Calculations on C14 TiCr2 with PBEsol yield an electronic density of states near the Fermi level (within about 0.4 eV) of 0.757 states/eV per atom.

With PBEsol, we obtain for half-Heusler CoMnSb (F-43m, No. 216) an electronic density of states near the Fermi level (within about 0.2 eV) of 0.531 states/eV per atom, a mean magnitude of the group velocity on the Fermi surface of 3.606 10⁵ m/s, a spin polarisation near the Fermi level of 96.49 %, a highest spin moment of any atom of 3.056 μ_B, a free-carrier plasma energy averaged over all directions of 3.581 eV and a ⟨ρλ⟩ (orientational average) of 14.82 10⁻¹⁶ Ω m².

When CrSb (P63/mmc) is measured, the ordered moment is 3.2 μB (for Cr, give or take 0.4, at 25 K, by polarised neutron diffraction, on a single crystal). With LDA, we obtain for NiAs-type CrSb (P63/mmc) (spins ferromagnetic) an electronic density of states near the Fermi level (within about 0.4 eV) of 0.726 states/eV per atom, a spin polarisation near the Fermi level of 25.64 % and a highest spin moment of any atom of 2.311 μ_B.

Calculations on D03 Fe3Ga (keeping the Fe3Si lattice) with PBE (remark: without LO-TO splitting) yield a top zone-centre optical mode of 310 cm-1.

With SevenNet-0 (machine-learned potential), we obtain for monoclinic Ga5AlPSb5 (Cm, No. 8) a bulk modulus B of 45 GPa.

With r²SCAN, we obtain for Cu2ZnSnS4 (I-42m) (+1.6% uniaxial strain along [001], other dimensions held) an E_strain of 1.442 meV atom⁻¹ and a tension-positive uniaxial stress of 1.613 GPa.

Calculations on Sr2TiSnO6 (I4/m) (+2.4% biaxial strain in the (001) plane, other dimensions held) with PBE (remark: doubtful) yield a m_h* (harmonic average over directions) of 1.677 m0.

Experiment gives SiO2 (P3121) a volume of 12.58 Å³/atom (diffraction). With rSCAN, we obtain for orthorhombic SiO2 (Ima2, No. 46) a cell volume per atom of 17.9 Å³ per atom.

Measurements on Pd (Fm-3m) find a volume of 14.71 Å³/atom (diffraction). Calculations on Pd with PBEsol yield a cell volume per atom of 14.6 Å³ per atom.

Calculations on orthorhombic ordered InAs0.5Sb0.5 (Pmm2, No. 25) with PBEsol yield a formation energy of -0.11 eV/atom.

With WC, we obtain for orthorhombic ordered InP0.75As0.25 (Amm2, No. 38) a formation energy of -0.21 eV/atom.

In the lab, BN (F-43m) shows a volume of 5.91 Å³/atom (diffraction). With PBE+D3, we obtain for cubic BN (F-43m, No. 216) a cell volume per atom of 5.9 Å³ per atom.

With PBEsol, we obtain for ZrGa2-type TiAl2 (+2.25% axial strain in the [001] direction) an electronic density of states near the Fermi level (within about 0.2 eV) of 0.431 states/eV per atom, an E_strain of 3.799 meV atom⁻¹ and a tension-positive uniaxial stress of 3.542 GPa.

Calculations on rhombohedral ordered Mg0.5Zn0.5SnO3 (R3, No. 146) (under an applied pressure of 6 GPa) with PBEsol (remark: without LO-TO splitting) yield a top zone-centre optical mode of 641 cm-1.

With r²SCAN, we obtain for Pb2TiSnO6 (Pmm2) (remark: doubtful: it includes the strain energy of another functional's geometry) a formation energy of -2.08 eV/atom.

With PBEsol, we obtain for NbP (P63/mmc) (started as NiAs type) (remark: doubtful) a mean magnitude of the group velocity on the Fermi surface of 3.124 10⁵ m/s.